First-principles data

PET-MAD-S 1.6 (machine-learned potential) run on ScHf4Cu (P4/mmm, tetragonal) finished: softest optical mode frequency at q = 0 (negative if unstable) = 51.85 cm⁻¹
PBEsol run on PdPt7Si4 (I-42m, tetragonal) finished: mean atomic volume = 15 Å3/atom
TPSS run on BaTa2S6 (P-31m) finished: computed direct gap Eg,dir = 1.466 eV
M06-SX run on Pb2ZnO2Br2 (C2/m, monoclinic), at the lattice parameters of Pb2ZnO2I2 finished: computed band gap = 3.6 eV
HSE06 run on Nb2Cr (I4/mcm) finished: K0 = 198 GPa
r²SCAN+D3(BJ)-ATM run on Ti3Cu4 (I4/mmm, tetragonal), ε_biax = -1% in the (001) plane finished: N(E) within ~0.2 eV of EF = 0.404 states/eV per atom, near-EF spin polarization = -3.88 %, largest atomic spin magnetic moment = 0.403 μB; vs measured: unstrained Ti3Cu4 (I4/mmm): ordered moment 0.17 μB (single crystal, for Ti, 5 K, single-crystal neutron diffraction)
r2SCAN run on Hf4PtCu (P4/mmm) finished: ΔHf = -0.5 eV per atom
r2SCAN run on Nb2IrPd (P4/mmm, tetragonal) finished: basal-plane ρλ = 6.070 10⁻¹⁶ Ω m², c-axis resistivity–mean free path product = 9.930 10⁻¹⁶ Ω m²
r2SCAN run on Mg3AlGaSe6 (R3m, rhombohedral) finished: ΔHf = -1.1 eV per atom
PBEsol run on KPS2 (P-3m1, trigonal) (remark: without LO-TO splitting) finished: ω_max(Γ) = 364 cm⁻¹
SCAN+rVV10 run on InGa2AlAs4 (Amm2) finished: mean atomic volume = 24 Å3/atom
HSE06 run on Rb2H2Te (C2/c, monoclinic) finished: computed band gap = 3.9 eV